Computed values

Formula, Symmetry, Case, Method, Result, lab value
HfPd2, I4/mmm, "(110) surface, 9.7 Å film", PBE, density of states within about 0.2 eV of the Fermi energy 0.551 states/eV per atom, -
HfTa2C3, P-3m1, "neutral Ta vacancy, 24-atom cell", PBEsol, mean outward relaxation of the nearest neighbours around the defect 0.054 Å; maximum host-atom displacement Δr_max 0.067 Å, -
ZnSe, I-4m2, "neutral O interstitial, under +1.2% of biaxial strain in the (001) plane, 32-atom cell", PBEsol, computed largest eigenvalue gap in the neighborhood of the Fermi level 1.179 eV; computed HOMO-LUMO gap 1.179 eV, "undoped ZnSe (phase not stated): band gap 2.7 eV (300 K, direct; zincblende and wurtzite not distinguished)"
rhombohedral perovskite AlLaO3, -, -, MACE-MPA-0 (machine-learned potential), atomic volume 11.2 A^3/atom, volume 11.05 Å³/atom (diffraction)
ordered W0.5Mo0.5Te2, "P-6m2, No. 187", "W_i^×, 24-atom supercell", optB88-vdW, computed HOMO-LUMO gap 0.000 eV, -
Sn6TeSSe10, -, sheet, PBEsol+D3(BJ), computed E_gap 0.60 eV, -
Zn3STe2, C222, -, PBEsol, average electron effective mass 0.11 m₀, -
BGa3P4, "P-43m, No. 215", -, r2SCAN, ΔEf -0.36 eV per atom, -